Computed values

| Formula | Symmetry | System | Theory | Result | measured |
|---|---|---|---|---|---|
| Na<sub>3</sub>MgHP<sub>2</sub>O<sub>8</sub> | P-1 | neutral P vacancy, 45-atom supercell | r2SCAN meta-GGA | computed widest band gap in the vicinity of the Fermi level 1.879 eV; computed energy gap between occupied and unoccupied states 1.680 eV | - |
| BeO | P63/m | neutral Be vacancy, 36-atom cell | HSE06 hybrid DFT | computed widest band gap in the vicinity of the Fermi level 5.891 eV; computed energy gap between occupied and unoccupied states 0.257 eV; total spin moment per cell 2 Bohr magnetons; max. atomic spin moment m<sub>s</sub> 0.579 Bohr magnetons | undoped BeO (wurtzite, P63mc): band gap 10.6 eV |
| Y2Sc4InN7 | Imm2 | neutral In-on-Y antisite (site 2 of 2), 28-atom cell | HSE06 hybrid DFT | computed widest band gap in the vicinity of the Fermi level 1.757 eV; computed energy gap between occupied and unoccupied states 1.757 eV | - |
| MgCdZn<sub>4</sub>S<sub>6</sub> | P3m1 | - | r2SCAN+D3(BJ)-ATM | computed widest band gap in the vicinity of the Fermi level 2.248 eV; computed energy gap between occupied and unoccupied states 2.248 eV | - |